DFT results

1. ordered GaP0.25As0.75 (space group Pmm2, No. 25): DFT (PBEsol) calculated band gap 0.73 eV [experimental value: GaP0.25As0.75 (alloy, F-43m): band gap = 1.72 eV (film, photoluminescence)]
2. Mo3P (space group I-42m): r2SCAN meta-GGA calculated band gap 0.00 eV [experimental value: band gap = 0 eV (a metal, no gap)]
3. Ga4AlBP6 (space group Cm, No. 8): DFT-LDA calculated band gap 0.60 eV
4. SrBaMg4Sb4 (space group P2/m, No. 10): PBEsol+U calculated band gap 0.75 eV
5. ZrSiGe (space group F222), on the lattice of TiSiGe: DFT (PBEsol) calculated band gap 0.00 eV
6. ordered W0.5Mo0.5Al5 (space group P312, No. 149), at p = 16 GPa: r2SCAN meta-GGA calculated band gap 0.00 eV
7. ZrSiS (space group P4/nmm, No. 129), uniaxial [100] strain of +1.6%: HSE06 hybrid DFT calculated band gap 0.00 eV [experimental value: unstrained ZrSiS (tetragonal layered, P4/nmm): band gap = 0 eV (metallic, no gap)]
8. Sr2NbSnO6 (space group P4/mmm, No. 123): PBE+U calculated band gap 0.00 eV
9. ordered Sn0.5Ge0.5O (space group P4mm, No. 99): DFT-LDA calculated band gap 0.73 eV
10. ScBa2TaO6 (space group P4/mmm, No. 123), P4/mmm ordered phase, 67% dissimilar pairs: DFT (PBEsol) calculated band gap 2.83 eV [experimental value: ScBa2TaO6 (Fm-3m): band gap = 4.66 eV (powder, diffuse reflectance)]
11. Ta2SiTe2, sheet: PBE+rVV10L calculated band gap 0.00 eV
12. MoSe2, two-dimensional structure: DFT-LDA calculated band gap 1.43 eV
13. LiBiWO6 (space group Imma, No. 74), keeping the LiSbWO6 lattice: r2SCAN meta-GGA calculated band gap 2.16 eV
14. trigonal Te: r2SCAN meta-GGA (remark: doubtful: the gap is so narrow that the bands may be crossed or inverted) calculated band gap 0.11 eV [experimental value: band gap = 0.33 eV]
15. Li2CdSnS4 (space group Pmn21), +3% biaxial strain in the (010) plane: HSE06@PBE calculated band gap 2.71 eV [experimental value: unstrained Li2CdSnS4 (orthorhombic, Pmn21): band gap = 3.26 eV]
16. ordered Ga0.5Al0.5N (space group P3m1, No. 156), biaxial ε_∥ = -2.4%, (10-10) plane: HSE06@PBE calculated band gap 4.07 eV
17. TaVN2 (space group Pmm2, No. 25): revPBE calculated band gap 0.00 eV
18. Ge2Si (space group I-4m2), +2% biaxial strain in the (110) plane: GFN1-xTB (tight binding) (remark: doubtful: the gap is so narrow that the bands may be crossed or inverted) calculated band gap 0.08 eV
19. NbMoCr2Al2C2 (space group P3m1): AM05 calculated band gap 0.00 eV
20. 1T-HfSe2 (space group P-3m1), +1% biaxial strain in the (0001) plane: PBE+rVV10L calculated band gap 0.52 eV [experimental value: unstrained HfSe2 (P-3m1): band gap = 1.24 eV (300 K, transmittance and thermoreflectance)]
21. MgHg2ZnSe4 (space group Pmm2, No. 25): HSE06 hybrid DFT calculated band gap 1.04 eV
22. BaTiO3 (space group Amm2, No. 38), at p = 2.5 GPa: HSE06 hybrid DFT calculated band gap 3.44 eV [experimental value: BaTiO3 (perovskite, P4mm) at ambient pressure: band gap = 3.3 eV (approximate)]
23. ordered W0.5Mo0.5Se2 (space group P-3m1, No. 164), biaxial ε_∥ = +4.5%, (0001) plane: DFT (PBE) calculated band gap 0.39 eV [experimental value: W0.5Mo0.5Se2 (monolayer, P63/mmc): optical gap = 1.63 eV (monolayer, 12 K, photoluminescence)]
24. TiGeO4 (space group Cmmm, No. 65): DFT (PBE) calculated band gap 1.20 eV